DFT results

- RbMg3Co2Tl6 in P6/mmm: DFT (r2SCAN) net moment 0.00 μB/atom
- orthorhombic Cs<sub>2</sub>HgSn in Cmcm: DFT (r2SCAN) net moment 0.00 μB/atom
- Hf8B3Te6 in R-3m: r²SCAN+rVV10 net moment 0.00 μB/atom
- rhombohedral KNiCl<sub>3</sub> in R-3: DFT (r2SCAN) net moment 0.40 μB/atom
- monoclinic Li<sub>2</sub>CO<sub>3</sub> in C2/m: r²SCAN+rVV10 net moment 0.00 μB/atom
- triclinic P<sub>4</sub>S<sub>13</sub> in P1: r²SCAN+D4 net moment 0.00 μB/atom
- orthorhombic SbSeI in Pnma: DFT (r2SCAN) net moment 0.00 μB/atom
- rhombohedral LuScN<sub>2</sub> in R-3m: DFT (r2SCAN) net moment 0.00 μB/atom
- La3FeO6 in Cmc21: DFT (r2SCAN) net moment 0.50 μB/atom
- tetragonal Ba<sub>2</sub>SrInO in P4/mmm: DFT-PBEsol net moment 0.00 μB/atom
- cubic Tl<sub>2</sub>SiBr<sub>6</sub> in Fm-3m: DFT-PBE net moment 0.00 μB/atom
- monoclinic Ag<sub>2</sub>Co<sub>2</sub>SnSe<sub>5</sub> in C2: DFT (r2SCAN) net moment 0.00 μB/atom
- monoclinic FeCl<sub>2</sub>·2H<sub>2</sub>O in C2/m: r²SCAN+rVV10 net moment 0.00 μB/atom; vs expt.: saturation moment per atom 0.4722 μB (in a saturating field, 4 K, static-field magnetization)
- rhombohedral Cs<sub>2</sub>TlSb<sub>3</sub> in R3m: DFT-PBEsol net moment 0.00 μB/atom
- YAl in Pm-3m: DFT (r2SCAN) net moment 0.00 μB/atom
- cubic Ba<sub>2</sub>AuP in Fm-3m: DFT (r2SCAN) net moment 0.00 μB/atom
- trigonal Cu<sub>3</sub>SnI<sub>6</sub> in P312: r²SCAN+rVV10 net moment 0.00 μB/atom
- orthorhombic TlYZrS<sub>6</sub> in Pmmm: r²SCAN+rVV10 net moment 0.00 μB/atom
- rhombohedral CsK<sub>2</sub>Au<sub>3</sub>Sb<sub>2</sub> in R-3m: DFT (r2SCAN) net moment 0.00 μB/atom
- hexagonal BaZnTl in P6<sub>3</sub>/mmc: DFT (r2SCAN) net moment 0.00 μB/atom
- orthorhombic SrCuPt<sub>2</sub>O<sub>6</sub> in Cmmm: DFT (r2SCAN) net moment 0.00 μB/atom
- tetragonal LiBeAs in P4/nmm: r²SCAN+rVV10 net moment 0.00 μB/atom
- post-perovskite CaRuO<sub>3</sub>: DFT (r2SCAN) net moment 0.00 μB/atom
- rhombohedral Th<sub>2</sub>CN in R-3m: DFT (r2SCAN) net moment 0.00 μB/atom